| Crystal | Theory | Unit-cell edge length a [Å] | Unit-cell parameter b [Å] | c-axis lattice parameter [Å] | experiment |
|---|---|---|---|---|---|
| orthorhombic HoCoO$_{3}$ | r2SCAN0 | 5.339 | 7.289 | 5.085 | a = 5.416, b = 7.375, c = 5.144 Å (diffraction, on the paper's own axes) |